Formula  Space group  Case  Functional  Remark  Result  measured
zinc blende cuprous fluoride  -  -  optB86b-vdW  -  cell length a 4.821 angstrom  -
BaMn2Sb2  I4/mmm  -  SCAN  -  calculated Eg (direct) 0.64 eV  band gap = 0.41 eV (tetragonal ThCr2Si2-type, four-probe electrical resistivity)
FeB-type hafnium monosilicide  Pnma, No. 62  -  PET-OMATPES (a learned potential that was trained on r²SCAN), at its own relaxed structure and not DFT's  -  average volume per atom 16.9 Å^3/atom  volume = 16.97 Å³/atom (diffraction)
TbInO3  P63cm  -  HSE06  4f levels left out  calculated Eg (direct) 3.82 eV  -
full-Heusler Ni2TiSn  -  -  LDA  -  average volume per atom 13.3 Å^3/atom  volume = 14.11 Å³/atom (diffraction)
Mn3Si  Fm-3m  -  PET-OMATPES (a learned potential that was trained on r²SCAN), at its own relaxed structure and not DFT's  -  average volume per atom 11.2 Å^3/atom  volume = 11.71 Å³/atom (diffraction)
almandine (Fe3Al2Si3O12)  -  -  GGA-PBEsol  in its own antiferromagnetic order  magnetic moment 0.00 μ_B/atom  -
barium lanthanum zinc oxide (BaLa2ZnO5)  I4/mcm, No. 140  -  HSEsol  -  formation energy -2.98 eV per atom  -
rock salt yttrium monosulfide  -  -  r²SCAN  -  formation energy -2.26 eV per atom  -
BGO (BGO)  -  -  revTPSS  -  B0 52 GPa  -
K2Mo3O10  C2/c  -  r²SCAN+D3  -  electronic dielectric constant 3.23  -
alpha-Fe2O3  R-3c  -  HSE06+D3  -  calculated Eg (direct) 3.44 eV  smallest direct gap = 2.58 eV (corundum, photoelectrochemical spectral response)
tetragonal BiOI  P4/nmm  -  rVV10  -  formation energy -1.06 eV per atom  -
CaC2-type barium peroxide  -  -  revPBE+D3  -  ε(0) 17.6  static permittivity = 10.7 (C11, at 2 MHz)
CABB  Fm-3m, No. 225  -  BEEF-vdW  -  average volume per atom 39.4 Å^3/atom  -
potassium cyanide  Pmmn, No. 59  -  LDA  -  cell length a 4.011 angstrom; lattice parameter b 5.853 angstrom; lattice constant c 5.184 angstrom  a = 4.2 Å (neutron diffraction, on the paper's own axes)
barium sulfate  Pnma, No. 62  -  rev-vdW-DF2  -  calculated Eg (direct) 6.20 eV  -
D023 HfAl3  I4/mmm  -  vdW-DF2  -  formation energy -0.38 eV per atom  formation enthalpy = -148 kJ/mol (give or take 0.021, at 300 K, by direct drop calorimetry)
half-Heusler ZrCoSb  F-43m  -  HSEsol  -  C33 326 GPa; C44 80.7 GPa; C66 80.7 GPa  -
ThCr2Si2-type LaPd2As2  -  -  LDA  -  cell length a 4.249 angstrom; lattice constant c 10.278 angstrom  -
L21 Ni2TiGa  -  -  PBE+D3  -  magnetic moment 0.00 μ_B/atom  -
NbPt3  P21/m  -  LDA  -  average volume per atom 15.1 Å^3/atom  volume = 15.35 Å³/atom (diffraction)
CuSO4·5H2O  P-1, No. 2  -  MS2  -  average volume per atom 8.7 Å^3/atom  volume = 8.55 Å³/atom (295 K, diffraction)
cubic Laves phase ZrCr2  -  -  rVV10  -  magnetic moment 0.00 μ_B/atom  -
ZrW2O8  P213  on the r2SCAN structure  HISS  -  calculated Eg 5.98 eV  band gap = 4.0 eV
rhodium sesquioxide  R-3c, No. 167  -  rev-vdW-DF2  -  cell length a 5.159 angstrom; lattice constant c 13.880 angstrom  a = 5.108, c = 13.81 Å (powder)
6H-B phase of Ba3NiSb2O9  -  -  PBE+D3  of the electrons alone, at long wavelengths  refractive index (RI) 2.46; optical birefringence 0.0534  -
rock salt cesium fluoride  -  -  LAK  -  average volume per atom 27.1 Å^3/atom  volume = 27.11 Å³/atom (diffraction)
orthorhombic Sb2Se3  Pnma  -  SCAN  without LO-TO splitting  highest Γ-point phonon frequency 224 1/cm  highest zone-centre phonon = 213 cm⁻¹ (at 300 K, by Raman spectroscopy, on a single crystal)
U3Si  I4/mcm  -  MS2  -  magnetic moment 0.00 μ_B/atom  -
sodium bromate  P213, No. 198  -  revPBE  of the electrons alone, at long wavelengths  refractive index (RI) 1.58; optical birefringence 0.000  refractive index = 1.611 (cubic, at 694.3 nm)
kagome CsTi3Bi5  -  -  GGA-PBEsol  -  formation energy -0.34 eV per atom  -